Simulation summary

## TlSi18As6 (P-31m)
r2SCAN results
cell volume per atom: 23.5 Å³ per atom

## Zn3MgO4 (R3m)
r2SCAN+rVV10 results
cell volume per atom: 11.7 Å³ per atom

## MgSi2B12 (Pbam)
HSEsol results
cell volume per atom: 9.3 Å³ per atom
lab value: MgSi2B12 (Pnma): volume = 9.35 Å³/atom (diffraction)

## NiScAs (Pnma)
r2SCAN results
cell volume per atom: 15.2 Å³ per atom

## Pd7BaClF15 (R3)
r2SCAN0 results
cell volume per atom: 13.8 Å³ per atom

## W4Mo4Re3Si22 (C2/m)
r2SCAN results
cell volume per atom: 13.3 Å³ per atom

## Cu2KO2 (I41/amd)
r2SCAN results
cell volume per atom: 16.4 Å³ per atom

## MnAlTi5TaO16 (Cmm2)
r2SCAN+U results
cell volume per atom: 10.3 Å³ per atom

## Mg8Rh5 (Fd-3m)
r2SCAN results
cell volume per atom: 16.6 Å³ per atom

## V2CrGaO6 (R3)
HSE06 results
cell volume per atom: 9.9 Å³ per atom

## wurtzite manganese telluride
HSE06 results
cell volume per atom: 32.5 Å³ per atom
lab value: MnTe (P63/mmc): volume = 26.62 Å³/atom (diffraction)

## Zn4B6O13 (I-43m)
r2SCAN results
cell volume per atom: 9.0 Å³ per atom
lab value: volume = 9.07 Å³/atom (60 K, diffraction)